First-principles data

AlTaO4, (001)-oriented film, about 10 Å thick, with Te for the outermost O by DFT (PBEsol) -> calculated VBM–CBM gap 0.20 eV
Janus SnSSe in P3m1, #156, two-dimensional crystal, 3 layers by r2SCAN meta-GGA -> calculated VBM–CBM gap 0.93 eV [experiment: SnSSe (alloy, P-3m1): band gap = 1.59 eV (nanostructure, diffuse reflectance)]
α-cristobalite-like CO2(100), 6.0 Å film by r2SCAN meta-GGA -> calculated VBM–CBM gap 5.31 eV
PAsO4 in Pnma, #62 by rev-vdW-DF2 -> calculated VBM–CBM gap 4.58 eV
Sn2SiGe3 in Cm, (010) surface, 4.2 Å film, hydrogen-capped by PBE+D3(BJ) -> calculated VBM–CBM gap 1.86 eV
Cs2NaInCl6 in Fm-3m, (110) surface, 14.8 Å film by PBEsol+D3 -> calculated VBM–CBM gap 2.72 eV [experiment: bulk Cs2NaInCl6 (Fm-3m): optical gap = 4.9 eV (powder, UV-vis absorption)]
BiSbTe3 in R-3m, #166, two-dimensional crystal, 1 layer by PBE+D3(BJ) -> calculated VBM–CBM gap 0.82 eV
BiSbSeTe2 in R3m, #160, two-dimensional crystal, 2 layers by DFT-LDA -> calculated VBM–CBM gap 0.34 eV